Computed values

With PET-MAD-S 1.6 (machine-learned potential), we obtain for trigonal AgAlS$_{2}$ in P3m1, no. 156 a cell volume per atom of 18.4 Å³/atom. In the lab, it shows a volume of 18.14 Å³/atom (diffraction).